Simulation summary

Calculations on cesium silver bismuth bromide double perovskite (at 4 GPa) with DFT-PBEsol yield a cell volume per atom of 31.4 Å³ per atom.
With DFT-r2SCAN, we obtain for NaZnAsO4 (sodium zinc arsenate) in I-4, tetragonal a cell volume per atom of 14.2 Å³ per atom.
With r2SCAN+rVV10, we obtain for MgIr2Ga in P4/mmm, tetragonal ((100) plane strained biaxially by +0.75%) a cell volume per atom of 14.1 Å³ per atom.
With DFT-HSE06, we obtain for Sr2Al3Ge in Pmm2 a cell volume per atom of 26.9 Å³ per atom.
With DFT-r2SCAN, we obtain for LaY3O in P4/mmm, tetragonal a cell volume per atom of 25.6 Å³ per atom.
With DFT-HSE06, we obtain for BaScLiSSe2 in Cmcm, orthorhombic ((100) plane strained biaxially by +1%) a cell volume per atom of 23.7 Å³ per atom.
Calculations on Mn6SSe2Te3 in Pm with DFT-r2SCAN (remark: not the ground state) yield a cell volume per atom of 28.3 Å³ per atom.
Calculations on Ba2GaNbO6 in Fm-3m, cubic with PET-OMAD-S (machine-learned potential) yield a cell volume per atom of 13.0 Å³ per atom.
Calculations on HgGaSeI in P3m1, trigonal with r2SCAN+D3(BJ) yield a cell volume per atom of 29.6 Å³ per atom.
With DFT-HSE06, we obtain for A15 Ti3Ir ((001) plane strained biaxially by +3.6%) a cell volume per atom of 15.6 Å³ per atom. As measured, unstrained Ti3Ir (Pm-3n) has a volume of 15.71 Å³/atom (diffraction).
Calculations on CoPdSi in P4/nmm with DFT-HSE06 yield a cell volume per atom of 12.4 Å³ per atom.
With r2SCAN+rVV10, we obtain for Pt7Ni in Fm-3m (+1% biaxial strain in the (001) plane) a cell volume per atom of 14.8 Å³ per atom.
Calculations on Ti3RuCN in Imm2, orthorhombic with DFT-PBEsol yield a cell volume per atom of 12.2 Å³ per atom.
Calculations on RuPtAl2 in P4/mmm, tetragonal with DFT-PBEsol yield a cell volume per atom of 13.5 Å³ per atom.
Calculations on La4Ga2Si5Ge in C2 with DFT-PBEsol yield a cell volume per atom of 21.6 Å³ per atom.
Calculations on CdHg3SeTe3 in R3m, rhombohedral with PET-MAD-S 1.6 (machine-learned potential) yield a cell volume per atom of 33.9 Å³ per atom.